Ga5P2As3 [Cm], +4.5% uniaxial strain along [100] by HSE06@PBE -> calculated band gap 1.34 eV [experiment: unstrained GaAs0.6P0.4 (alloy, F-43m): band gap 1.91 eV (300 K)]
Sn7Si5 [C2] by DFT (PBEsol) -> volume 28.0 Å³/atom
Al by DFT (PBE) -> bulk modulus 78 GPa [experiment: bulk modulus 75.2 GPa (isothermal)]
rubidium silver iodide (RbAgI2) [P-3m1], at 1 GPa by DFT (PBEsol) -> lowest optical phonon at the zone centre (negative if imaginary) 56.05 cm⁻¹
tungsten cobalt palladium silicide (W8CoPdSi2) [P422] by SevenNet-0 (machine-learned potential) -> elastic constant C44 69.40 GPa
magnesium cadmium zinc sulfide (MgCdZnS3) [P3m1] by PBEsol+D3 -> calculated band gap 1.87 eV
In3GaP4 [P-43m], -3.6% uniaxial strain along [110], other dimensions held by PBE+D3(BJ) -> energy relative to the unstrained cell 12.58 meV/atom, uniaxial stress, positive in tension -4.785 GPa
TlAl2 [P-3m1] by SevenNet-l3i5 (machine-learned potential) (remark: doubtful: it relaxed to a cell whose proportions differ from the given one's by over 8%; without LO-TO splitting) -> highest zone-center phonon 221 cm-1
Sc2Hf2O5Se2 [I4/mmm], at 4 GPa by DFT (PBEsol) -> electron effective mass 0.52 m_e
niobium titanium vanadium oxide (Nb2TiVO8) [Cm], -0.8% biaxial strain in the (001) plane by DFT (PBEsol) -> magnetic moment 0.17 μB/atom
W2AuAl5 intermetallic [P4/mmm], at 15 GPa by SCAN -> density of states within about 0.2 eV of the Fermi level 0.152 states/eV per atom
Sc2TiSiO7 [Cm] by DFT (PBEsol) (remark: doubtful) -> electron effective mass 3.32 m_e
TiMoSe2Te2, 2D sheet by PET-OMAD-S (machine-learned potential) -> formation energy -0.59 eV/atom
vanadium niobium telluride (VNbTe5) [Amm2] by DFT (PBE) -> volume 35.1 Å³/atom
silver aluminum sulfide (AgAlS2) [Pm] by DFT (PBEsol) (remark: doubtful: the average over energy may be far from the value at the Fermi level itself, and can even change the other way) -> density of states within about 0.4 eV of the Fermi level 0.409 states/eV per atom
AlB7N8 [Cm] by PBE+D3(BJ) -> volume 9.7 Å³/atom